## Mo (Im-3m)
DFT (LDA) results
density of states within about 0.2 eV of the Fermi level: 0.623 states/eV per atom
mean Fermi velocity: 8.045 10⁵ m/s

## rhombohedral Au₂AgSn₃ intermetallic (R-3c)
DFT-PBEsol results
density: 10.55 g/cm³
mean distance to the nearest neighbour: 2.801 Å
lattice constant a: 7.498 Å
lattice constant c: 16.65 Å
mean distance from the Ag site to its 8 nearest neighbours: 2.837 Å

## rhombohedral barium zinc fluoride (R-3m)
DFT-PBEsol results
volume: 14.8 Å³/atom
measured: BaZnF4 (Cmc21): volume = 14.87 Å³/atom (200 K, diffraction)

## TiNb2TaO8 (Pm)
DFT-PBE results
lattice constant a: 4.861 Å
lattice constant b: 2.974 Å
lattice constant c: 9.745 Å
density: 6.395 g/cm³
mean distance to the nearest neighbour: 1.992 Å
β of the conventional cell: 90.85 °

## PbZrO3 (P4mm), +3.6% biaxial strain in the (100) plane
DFT-PBEsol results
mean electron effective mass: 0.34 m_e

## monoclinic Ti₇C₂N₅ (C2/m), ordering with C2/m symmetry, 52% of pairs unlike
DFT-r2SCAN results
remark: doubtful: it includes the strain energy of another functional's geometry
formation energy: -1.74 eV/atom

## cubic europium cobalt oxide Eu₃CoO₄ (Pm-3m)
DFT-PBE results
formation energy: -2.21 eV/atom

## monoclinic Mo₃Ag intermetallic (P2/m), +1.5% [100] uniaxial strain
RPBE results
volume: 16.5 Å³/atom

## orthorhombic barium monogermanide (Cmcm), +2% [001] uniaxial strain
PET-OMat-S (machine-learned potential) results
volume: 34.6 Å³/atom
measured: unstrained BaGe (Cmcm): volume = 32.45 Å³/atom (diffraction)

## PbCaFeTaO6 (F-43m), at 12 GPa
PET-OMat-S (machine-learned potential) results
volume: 11.4 Å³/atom

## Mo2SSe3, sheet, +3% uniaxial strain along a shortest lattice vector
vdW-DF-cx results
remark: doubtful
electron affinity: 3.97 eV

## trigonal Zn₆S₅Se (P3m1), +1.5% biaxial (0001) strain at constant perpendicular cell length
HSE06@PBE results
calculated smallest direct gap: 2.649 eV

## cubic Sr₄GeBr₄ (P-43m), fixed Ca₄GeBr₄ cell
PBE0 results
calculated smallest direct gap: 1.492 eV

## orthorhombic Zn₃STe₂ (C222), under biaxial strain of +1.2% in the (001) plane
DFT-PBE results
calculated smallest direct gap: 1.030 eV

## tetragonal strontium gold chromium oxide Sr₂AuCrO₄ (P4/mmm)
revPBE results
remark: not the ground state
net magnetic moment: 0.49 μB/atom

## monoclinic hafnium zirconium oxide HfZr₃O₈ (Pm), under biaxial strain of +2.4% in the (001) plane
DFT-PBEsol results
hole mass (harmonic mean over directions): 3.244 m_e
energy relative to the unstrained cell: 10.16 meV/atom
mean in-plane stress, positive in tension: 5.774 GPa